{"formula": "LuCoFeO4", "sg": "R3m", "xc": "PBE", "max. atomic spin moment m_s [μ_B]": 3.912}
{"formula": "EuLa2Ni3Zn", "sg": "Cmcm", "xc": "PBE+U", "max. atomic spin moment m_s [μ_B]": 6.740}
{"formula": "Mg3CrO5", "sg": "P4/nmm", "xc": "r²SCAN", "max. atomic spin moment m_s [μ_B]": 1.880}
{"formula": "Gd2Zr3Ir3", "sg": "P63/mcm", "xc": "PBE+U", "max. atomic spin moment m_s [μ_B]": 6.960}
{"formula": "NdOBr", "sg": "Cmme", "xc": "PBE0", "max. atomic spin moment m_s [μ_B]": 2.837}
{"formula": "K2NiO2", "sg": "I4/mmm", "xc": "PW91", "max. atomic spin moment m_s [μ_B]": 1.263}
{"formula": "Cr2Te2O9", "sg": "Fdd2", "xc": "r²SCAN", "max. atomic spin moment m_s [μ_B]": 1.230}
{"formula": "Cs3NiCl5", "sg": "I4/mcm", "xc": "PBE", "max. atomic spin moment m_s [μ_B]": 1.480}
{"formula": "HfCrN2", "sg": "P-6m2", "xc": "HSE06", "max. atomic spin moment m_s [μ_B]": 2.421}
{"formula": "Mn3S2Se", "sg": "I-4m2", "xc": "PBE", "remark": "not the ground state", "max. atomic spin moment m_s [μ_B]": 4.364}
{"formula": "Fe4SiO8", "sg": "P-1", "xc": "r²SCAN", "max. atomic spin moment m_s [μ_B]": 4.100}
{"formula": "cubic LaCrO3", "xc": "PBEsol", "remark": "not the ground state", "max. atomic spin moment m_s [μ_B]": 2.204, "lab value": "LaCrO3 (Pnma): ordered moment = 2.8 μB (for Cr, give or take 0.2)"}
{"formula": "CuCrSO5", "sg": "C2/m", "xc": "PBE+U", "max. atomic spin moment m_s [μ_B]": 3.020}
{"formula": "Ca2CoSi2O7", "sg": "P-421m", "case": "FM", "xc": "LDA", "max. atomic spin moment m_s [μ_B]": 2.500, "lab value": "Ca2CoSi2O7 (P-421m): ordered moment = 3.1 μB (for Co, give or take 0.2, at 2 K, by neutron diffraction, on a single crystal)"}
{"formula": "MoReTe4", "sg": "P-6m2", "xc": "PBE", "remark": "doubtful", "max. atomic spin moment m_s [μ_B]": 0.442}
{"formula": "NiO", "sg": "R-3m", "xc": "SCAN", "max. atomic spin moment m_s [μ_B]": 1.570, "lab value": "ordered moment = 2 μB (rhombohedral, for Ni, neutron diffraction)"}